Simulation summary

At the GGA-PBEsol level, tetragonal Cs2InAlBr4Cl2 (I4/mmm) shows a volume of 33 Å³ per atom. At the PET-OMAD-S (machine-learned potential) level, α-TiPt shows a volume of 15 Å³ per atom. When TiPt (Pm-3m) is measured, the volume is 16.26 Å³/atom (diffraction).